Calculated properties

Compound & Symmetry & Case & Theory & Remark & Result & experimental value \\
\hline
titanium monoboride(001) surface & Pnma & slab thickness = 4.5 Å & DFT-LDA & - & electron work function 4.09 eV & - \\
IrRu2Fe6Ni3 & Cmmm & - & SevenNet-l3i5 (machine-learned potential) & doubtful: the cell and its end members may not have kept one structure & enthalpy of mixing ΔH_mix from the P4/mmm end members RuFe₂Ni and IrFe₂Ni -12.58 meV per atom & - \\
As₂Si₃O₉ & P6₃/m & neutral As monovacancy, 28 atoms per supercell & PBE+D3(BJ) & - & average outward displacement of the defect's nearest neighbors -0.221 Å; largest host-atom relaxation distance 0.314 Å & - \\
lithium niobite (LiNbO₂) & - & - & PET-OMat-S (machine-learned potential) & - & cell volume per atom 9.9 Å³ per atom & volume 9.66 Å³/atom (diffraction) \\